DFT results

According to r2SCAN, Pb₂HfZrO₆ (I4mm) (+2% (110) biaxial strain, out-of-plane dimension fixed) has a mean distance to the nearest neighbour of 2.139 Å, a shortest distance from Hf to its first shell of neighbours of 1.968 Å and a longest distance from Hf to its first shell of neighbours of 2.318 Å.

At the PBE+U level, Cu₂V₂O₇ (C2/m) (shear strain of +1.12% between the [100] and [010] directions) shows a largest spin moment on one atom of 0.660 μB. Experiment gives unstrained Cu2V2O7 (Fdd2) an ordered moment of 0.93 μB (for Cu, neutron diffraction).

According to PBE, CuAlSiSe₄ (I4̄) has a static dielectric constant of 10.2.

According to B3LYP, Sr₂HfZrO₆ (P4/m) has a calculated smallest direct gap of 5.586 eV.

At the PBE+D3(BJ) level, Mo₃ReS₅Se₃ (Cm) (-1.2% equibiaxial strain in (100)) shows a lattice constant a of 25.42 Å, a lattice constant b of 3.135 Å, a lattice constant c of 5.447 Å, a density of 6.822 g/cm³, a mean distance to the nearest neighbour of 2.419 Å and a shortest distance from Mo to its first shell of neighbours of 2.391 Å.

At the r2SCAN level, CdHgSeTe (P3m1) shows an elastic constant C44 of 10.40 GPa, a Poisson's ratio (Hill average) of 0.369, a longitudinal speed of sound in a polycrystal of 3.021 km/s, a transverse speed of sound in a polycrystal of 1.377 km/s and an elastic Debye temperature of 145.2 K.

According to MACE-MPA-0 (machine-learned potential), MgSiO₃ (Pbcn) (-4.5% (010) biaxial strain, out-of-plane dimension fixed) has an energy relative to the unstrained cell of 44.67 meV/atom and a mean in-plane stress, positive in tension of -15.86 GPa.

According to PBE, CoFe (P6̄m2) (remark: doubtful) has a density of states within about 0.2 eV of the Fermi level of 1.864 states/eV per atom and a mean Fermi velocity of 2.381 10⁵ m/s.

At the PBEsol level, GaAlN₂ (Pmc2₁) (-3% uniaxial deformation along [010], cell otherwise fixed) shows a lowest optical phonon at the zone centre (negative if imaginary) of 142.0 cm⁻¹, a mean electronic relative permittivity of 5.094 and a long-wavelength refractive index (mean over directions) of 2.257. As measured, Al0.5Ga0.5N (alloy, P63mc) has an electronic permittivity of 4.4 (film, in the basal plane, infrared ellipsometry).

According to PBE, a freestanding sheet of BiTeCl (uniaxial strain of +1.6% parallel to the shortest primitive vector, no Poisson relaxation) (remark: doubtful) has an ionization potential of 5.87 eV.

According to PBEsol, MnTiPSb (P3m1) (at 2 GPa) has a lattice constant a of 3.447 Å, a lattice constant c of 6.343 Å, a density of 6.503 g/cm³, a mean distance to the nearest neighbour of 2.438 Å and a mean distance from the Ti site to its 3 nearest neighbours of 2.472 Å.

According to revPBE+D3(BJ), CdSe (P63/mmc) has an elastic Debye temperature of 180.4 K. In experiments on CdSe (P63mc), the Debye temperature is 182 K.

According to rigid-ion Morse (force field), MgFe2O4 (I41/amd) (+2.4% biaxial strain in the (100) plane) has a volume of 10.6 Å³/atom. Measurements on unstrained MgFe2O4 (P4122) find a volume of 9.98 Å³/atom (diffraction).

At the r2SCAN level, V₄S₇Se (R3m) (remark: doubtful) shows a volume of 18.4 Å³/atom.

At the SevenNet-l3i5 (machine-learned potential) level, W₂IrNi (Pmmm) (remark: doubtful: it relaxed to a cell whose proportions differ from the given one's by over 8%) shows a formation energy of -0.17 eV/atom.

According to PBEsol, MnSe₂ (Pnma) has a density of 6.312 g/cm³, a mean distance to the nearest neighbour of 2.392 Å, a lattice constant a of 12.14 Å, a lattice constant b of 3.451 Å, a lattice constant c of 5.346 Å and a mean distance from the Se site to its 3 nearest neighbours of 2.413 Å.

According to PBE, LaLuO₂S (P3m1) (+0.75% equibiaxial strain in (0001)) has an energy relative to the unstrained cell of 0.966 meV/atom and a mean in-plane stress, positive in tension of 0.996 GPa.

According to WC, Au₇GeSi (P3m1) has a density of states within about 0.2 eV of the Fermi level of 0.327 states/eV per atom.

At the Tersoff (force field) level, SiGe (Ama2) (+2% uniaxial strain along [010], other dimensions held) shows an energy relative to the unstrained cell of 3.664 meV/atom and a uniaxial stress, positive in tension of 2.732 GPa.

At the LDA level, PtNi₂ (P2₁/m) (FM ordering) shows a magnetic moment of 0.52 μB/atom.

At the PBEsol level, AuSbTeSe (R3m) shows a volume of 24.3 Å³/atom.

According to PET-OMAD-S (machine-learned potential), ReMoO6 (P21/m) (+2.25% shear strain between [001] and [010]) (remark: doubtful) has an energy relative to the unstrained cell of 4.250 meV/atom and a shear stress of 4.523 GPa.

According to CHGNet 0.3.0 (machine-learned potential), NaNbS2 (P63/mmc) (-3% biaxial strain in the (11-20) plane) has a volume of 17.5 Å³/atom. Measurements on unstrained NaNbS2 (P63/mmc) find a volume of 17.81 Å³/atom (diffraction).

According to LDA, BeLa₂Sb₂Te (P6̄m2) has a calculated band gap of 0.57 eV.

At the GFN1-xTB (tight binding) level, MoSSe (Cm) (-3.6% biaxial strain in the (100) plane, other dimensions held) shows a hole mass (harmonic mean over directions) of 1.149 m_e.

At the r2SCAN level, AgCu₂Br₃ (Cmcm) (remark: doubtful) shows a hole mass (harmonic mean over directions) of 6.742 m_e.

At the HSE06 level, InP shows a calculated smallest direct gap of 1.033 eV. Measurements on InP (F-43m) find a band gap of 1.35 eV (cubic (-43m)).

According to PBE, LiNbO₂ (P3m1) (remark: doubtful: it includes the strain energy of another functional's geometry) has an energy relative to the P63/mmc order of 268.5 meV/atom.

At the MACE-MPA-0 (machine-learned potential) level, MnCoPt (P3m1) (remark: doubtful; without LO-TO splitting) shows a highest zone-center phonon of 221 cm-1.

According to MACE-MPA-0 (machine-learned potential), Sc₃LaC (Pm3̄m) has a formation energy of -0.09 eV/atom.

At the PBE level, TiTaAl₆ (C2/m) shows a calculated band gap of 0.00 eV.

At the r2SCAN level, double perovskite Sr₂CuTeO₆ (+1.6% equibiaxial strain in (001)) shows a largest spin moment on one atom of 0.685 μB, an energy relative to the unstrained cell of 4.009 meV/atom and a mean in-plane stress, positive in tension of 3.229 GPa. In the lab, unstrained Sr2CuTeO6 (I4/m) shows an ordered moment of 0.69 μB (for Cu, at 1.5 K, by neutron diffraction).